In experiments on unstrained Se (trigonal, P3121), the highest zone-centre phonon is 237 cm⁻¹ (A1 mode, Raman scattering). PBE+D3(BJ) predicts that trigonal elemental selenium in P3221 (strained +2.25% in shear between [1-100] and [0001]) (remark: without LO-TO splitting) has a highest phonon wavenumber at q = 0 (without LO–TO splitting) of 204 1/cm.
r²SCAN gives Ti3MoSi3Ge in Pm (uniaxially strained by -1% along [100]) a unit-cell edge length a of 4.416 Å, a b of 3.541 Å, a lattice parameter c of 7.520 Å, a theoretical density of 5.597 g/cc, a mean nearest-neighbour (NN) spacing of 2.568 Å and a shortest Ge–X distance (X in the first shell) of 2.617 Å.
r²SCAN predicts that Fe3Co3Zn2C2 in P4mm (+2% biaxial strain in the (001) plane) has a calculated electronic band gap of 0.00 eV.
PBEsol+D3(BJ) predicts that Cd2Bi2S4IBr in Cm (+3.6% biaxial strain in the (001) plane) has a calculated electronic band gap of 1.48 eV.
PET-OMat-S (machine-learned potential) predicts that YGaN2 in P3m1 (ε_biax = -1.2% in the (0001) plane) has an E(ε) − E(0) of 2.264 meV/atom and a ⟨σ_∥⟩ (tension positive) of -2.051 GPa.
As measured, unstrained HfO2 (P21/c) has a band gap of 5.9 eV. HSE06@PBE predicts that m-hafnium(IV) oxide (uniaxially strained by -3% along [001]) has a calculated electronic band gap of 6.13 eV.
As measured, unstrained Fe3O4 (Fd-3m) has a volume of 10.56 Å³/atom (diffraction). SevenNet-0 (machine-learned potential) gives inverse spinel triiron tetraoxide (ε_biax = +2.4% in the (001) plane) (remark: not the ground state) an average volume per atom of 11.4 Å3/atom.
GGA-PBEsol gives Sn9Pb3O16 in C222 (remark: doubtful: the gap is so narrow that the bands may be inverted) an average electron effective mass of 0.25 m₀.
GGA-PBEsol gives Ta2Te5 in I4/mmm an enthalpy of formation of 0.23 eV atom⁻¹.
PBE+U gives Na2CoV2O7 in P-421m a net magnetic moment μ of 0.25 μB per atom.
MEAM (force field) predicts that MnFeNi in P3m1 (uniaxially strained by -0.75% along [0001]) has an average volume per atom of 11.7 Å3/atom.
LDA predicts that W3ReS6Se2 in P3m1 has an electronic DOS in a window of about ±0.4 eV centered on the Fermi energy of 0.252 states/eV per atom and a highest spin magnetic moment among all atomic sites of 0.001 μ_B.
PET-OMAD-S (machine-learned potential) gives Ti6InPb in P-6m2 (-2% biaxial strain in the (11-20) plane) an E(ε) − E(0) of 1.786 meV/atom and a ⟨σ_∥⟩ (tension positive) of -1.521 GPa.
LDA gives GeBiInSe4 in I-4m2 a density of states at the Fermi level of 0.252 states/eV per atom.
PET-OMAD-S (machine-learned potential) predicts that Ge3SiO8 in Cmmm (ε_biax = +3% in the (001) plane) has an average volume per atom of 9.4 Å3/atom.
GGA-PBEsol gives BSi2N in Pmm2 an electronic DOS in a window of about ±0.2 eV centered on the Fermi energy of 0.178 states/eV per atom and an average Fermi velocity of 8.165 10⁵ m/s.
Experimentally, Ti (P63/mmc) has a shear modulus of 43.8 GPa (293 K) and a Young's modulus of 110 GPa (approximate). GGA-PBE predicts that fcc titanium has an electronic DOS in a window of about ±0.2 eV centered on the Fermi energy of 1.728 states/eV per atom, an average Fermi velocity of 3.375 10⁵ m/s, a Voigt–Reuss–Hill shear modulus of 36.81 GPa, a modulus of elasticity (Hill average) of 99.12 GPa, an elastic tensor component C11 of 132.7 GPa and an elastic tensor component C12 of 94.80 GPa.
CHGNet 0.3.0 (machine-learned potential) predicts that CsCl-type iron monoaluminide (remark: without LO-TO splitting) has a highest phonon wavenumber at q = 0 (without LO–TO splitting) of 260 1/cm.
Measurements on unstrained AlSb (F-43m) find a shear modulus of 32.5 GPa (isotropic average). Measurements on unstrained AlSb (zincblende, F-43m) find a Young's modulus of 79.4 GPa (isotropic polycrystal average). PET-MAD-S 1.6+D3(BJ) (machine-learned potential) predicts that wurtzite aluminium antimonide in P63mc (keeping the GaSb lattice) has a Voigt–Reuss–Hill shear modulus of 26.67 GPa, a modulus of elasticity (Hill average) of 69.38 GPa, an elastic tensor component C11 of 97.01 GPa, an elastic tensor component C12 of 44.12 GPa, an elastic tensor component C13 of 31.37 GPa and an elastic tensor component C33 of 114.3 GPa.
Experimentally, MnCoP (Pnma) has a volume of 11.64 Å³/atom (diffraction). SevenNet-l3i5 (machine-learned potential) gives MnCoP in P-62m an average volume per atom of 11.3 Å3/atom.
GGA-PBEsol predicts that AlNbC2 in P3m1 (keeping the AlVC2 lattice) has an electronic DOS in a window of about ±0.4 eV centered on the Fermi energy of 0.194 states/eV per atom.
r²SCAN predicts that an atomically thin sheet of Sn2SSe (remark: doubtful: it relaxed to a cell whose proportions differ from the given one's by over 8%; without LO-TO splitting) has a highest phonon wavenumber at q = 0 (without LO–TO splitting) of 285 1/cm.
GGA-PBEsol gives a sheet of GeSe (-1% biaxial strain in its plane) a lowest zone-center optical phonon frequency (negative if imaginary) of 70.71 1/cm.
Measurements on unstrained MgCl2 (R-3m) find a refractive index of 1.6. GGA-PBE predicts that anhydrous magnesium chloride in P42/mnm (ε_biax = +1% in the (001) plane) has a lowest zone-center optical phonon frequency (negative if imaginary) of 32.12 1/cm, an average ε_∞ of 2.954, an isotropically averaged refractive index n(λ → ∞) of 1.719 and a birefringence n_∥ − n_⊥ relative to the optic axis of 0.012.
PBE+D3(BJ) gives Ba3ZnP2S in P4/mmm (at 1 GPa) (remark: without LO-TO splitting) a highest phonon wavenumber at q = 0 (without LO–TO splitting) of 414 1/cm.
r²SCAN gives Th2N2BrCl in P21/m (ε_biax = -1.5% in the (001) plane) a longest Br bond length in the first coordination shell of 4.248 Å and a (001) out-of-plane strain of 0.976 %.
HSE06@PBE gives Sn4Se5S3 in Cm (uniaxially strained by +0.5% along [100]) a calculated E_g^dir of 1.039 eV.
r²SCAN predicts that Mn2GaAlSn2 in P4mm has an enthalpy of formation of -0.09 eV atom⁻¹.
GGA-PBE predicts that Ge2ZrHfO6 in P4/mmm has a lowest zone-center optical phonon frequency (negative if imaginary) of -260.2 1/cm, an average ε_∞ of 8.355 and an isotropically averaged refractive index n(λ → ∞) of 2.890.
WC predicts that Fe5Co4Pt in P4/mmm has a net magnetic moment μ of 2.12 μB per atom.
HSE03 predicts that half-Heusler niobium iron antimonide has a calculated E_g^dir of 1.905 eV.
MACE-MPA-0 (machine-learned potential) gives In2AlNSb2 in I-4m2 (ε_biax = -1% in the (001) plane) an E(ε) − E(0) of 0.894 meV/atom and a ⟨σ_∥⟩ (tension positive) of -0.551 GPa.